Simulation summary

With PBE0, we obtain for As2FePdSe2 (space group No. 4) a calculated smallest direct gap of 1.994 eV.

With PBE0, we obtain for wolframite-type ScTaO4 (space group P2/c) a calculated smallest direct gap of 6.481 eV.

With HSE06@PBE, we obtain for Pb2BiTaO6 (space group Pmm2) a calculated smallest direct gap of 2.599 eV.

With DFT (PBEsol), we obtain for SrTe2 (space group No. 140) (remark: doubtful: the gap is so narrow that the bands may be crossed or inverted) a calculated smallest direct gap of 1.251 eV.

Calculations on SrO (space group P4/nmm) with hybrid DFT (HSE06) yield a calculated smallest direct gap of 4.701 eV. In experiments on SrO (Fm-3m), the smallest direct gap is 5.79 eV (at X, at an unstated temperature, by optical measurements, on a single crystal).

Calculations on ordered chalcopyrite P2SnZn with HSE06@PBE yield a calculated smallest direct gap of 1.661 eV. When it is measured, the band gap is 1.45 eV (chalcopyrite, 300 K, direct, undoped).

With HSE06@PBE, we obtain for Mg3S8Zn5 (space group No. 6) ((100) biaxial strain, ε = +2%) a calculated smallest direct gap of 3.328 eV.

Calculations on GaAl4As5 (space group Imm2) (+1% uniaxial strain along [001], other dimensions held) with r2SCAN+D3(BJ) yield a calculated smallest direct gap of 1.854 eV.

With PBEsol0, we obtain for rock-salt BaS (space group Fm-3m) (at 0.5 GPa) a calculated smallest direct gap of 4.052 eV. In the lab, BaS (NaCl structure, Fm-3m) at ambient pressure shows a smallest direct gap of 3.94 eV (2 K, at X).

Calculations on a sheet of MoSSe with HSEsol yield a calculated smallest direct gap of 2.243 eV.

With hybrid DFT (HSE06), we obtain for O10Ta3V (space group No. 38) a calculated smallest direct gap of 3.400 eV.

With hybrid DFT (HSE06), we obtain for O2Ti-B (at 6 GPa) a calculated smallest direct gap of 4.619 eV. As measured, O2Ti (anatase, I41/amd) at ambient pressure has a smallest direct gap of 3.5 eV.